- CrHfSi₂C₄ (P3m1), same cell size and shape as HfTaSi₂C₄: r2SCAN meta-GGA (remark: without LO-TO splitting) highest phonon wavenumber at q = 0 (without LO–TO splitting) 747 cm-1
- VMoSe₄ (P6̄m2), same cell size and shape as MoVS₄: rVV10 (remark: without LO-TO splitting) highest phonon wavenumber at q = 0 (without LO–TO splitting) 358 cm-1
- ordered Ga₀.₅Al₀.₅As (P3m1): DFT (PBEsol) (remark: without LO-TO splitting) highest phonon wavenumber at q = 0 (without LO–TO splitting) 355 cm-1
- IrV (P4/mmm), same cell size and shape as VNi: HSE06 hybrid DFT (remark: without LO-TO splitting) highest phonon wavenumber at q = 0 (without LO–TO splitting) 349 cm-1
- Pd₂HfMg (Fm3̄m), ε_biax = +1% in the (111) plane: HSE06 hybrid DFT (remark: without LO-TO splitting) highest phonon wavenumber at q = 0 (without LO–TO splitting) 266 cm-1
- Al2Ga2SbAs3 (Pmm2), +0.75% biaxial strain in the (001) plane: DFT (PBEsol) (remark: without LO-TO splitting) highest phonon wavenumber at q = 0 (without LO–TO splitting) 363 cm-1
- CuTa₂ (P2₁/m): PET-MAD-S 1.6 (machine-learned potential) (remark: without LO-TO splitting) highest phonon wavenumber at q = 0 (without LO–TO splitting) 216 cm-1
- SnSTe (P3m1): rVV10 (remark: without LO-TO splitting) highest phonon wavenumber at q = 0 (without LO–TO splitting) 265 cm-1
- hcp Ti, [112̄0]–[11̄00] shear strain: +3%: DFT-LDA (remark: without LO-TO splitting) highest phonon wavenumber at q = 0 (without LO–TO splitting) 211 cm-1
- ZnRb₂O₂ (Ibam): SevenNet-0 (machine-learned potential) (remark: without LO-TO splitting) highest phonon wavenumber at q = 0 (without LO–TO splitting) 439 cm-1
- GaNi₂Sc₃ (P4/mmm): DFT (PBEsol) (remark: without LO-TO splitting) highest phonon wavenumber at q = 0 (without LO–TO splitting) 274 cm-1
- CsClF₆ (R3̄): r2SCAN meta-GGA (remark: without LO-TO splitting) highest phonon wavenumber at q = 0 (without LO–TO splitting) 579 cm-1
- RhKF₆ (R3̄), external pressure of 5 GPa: r2SCAN meta-GGA (remark: without LO-TO splitting) highest phonon wavenumber at q = 0 (without LO–TO splitting) 655 cm-1
- VNa₂I₃F (Immm): HSE06 hybrid DFT (remark: without LO-TO splitting) highest phonon wavenumber at q = 0 (without LO–TO splitting) 405 cm-1
- K6O2S (P-31m), at 6 GPa: PBEsol0 (remark: without LO-TO splitting) highest phonon wavenumber at q = 0 (without LO–TO splitting) 368 cm-1
- ZnS (P3m1), [0001]–[11̄00] shear strain: +1.8%: r2SCAN meta-GGA (remark: without LO-TO splitting) highest phonon wavenumber at q = 0 (without LO–TO splitting) 342 cm-1; vs experiment: unstrained ZnS (F-43m): highest zone-centre phonon = 278 cm⁻¹ (at 16 K, by Raman scattering)
- Zr₂Se (P6₃/mmc): r2SCAN meta-GGA (remark: without LO-TO splitting) highest phonon wavenumber at q = 0 (without LO–TO splitting) 243 cm-1
- NbCu₃SeTe₃ (R3m): PET-OMAD-S (machine-learned potential) (remark: without LO-TO splitting) highest phonon wavenumber at q = 0 (without LO–TO splitting) 291 cm-1
- AlGa₂P₃ (P3m1): GFN1-xTB (tight binding) (remark: without LO-TO splitting) highest phonon wavenumber at q = 0 (without LO–TO splitting) 398 cm-1
- Bi2CrInO6 (R3): DFT (PBEsol) (remark: without LO-TO splitting) highest phonon wavenumber at q = 0 (without LO–TO splitting) 625 cm-1
- Ca₆S₅Se (C2/m): r2SCAN meta-GGA (remark: without LO-TO splitting) highest phonon wavenumber at q = 0 (without LO–TO splitting) 276 cm-1
- BiSb₃P₄S₄ (P1): MACE-MPA-0+D3(BJ) (machine-learned potential) (remark: without LO-TO splitting) highest phonon wavenumber at q = 0 (without LO–TO splitting) 415 cm-1
- ordered Mg₀.₅Cd₀.₂₅Zn₀.₂₅S (R3m): DFT (PBEsol) (remark: without LO-TO splitting) highest phonon wavenumber at q = 0 (without LO–TO splitting) 396 cm-1
- InZnAsSe (R3m): optB88-vdW (remark: without LO-TO splitting) highest phonon wavenumber at q = 0 (without LO–TO splitting) 222 cm-1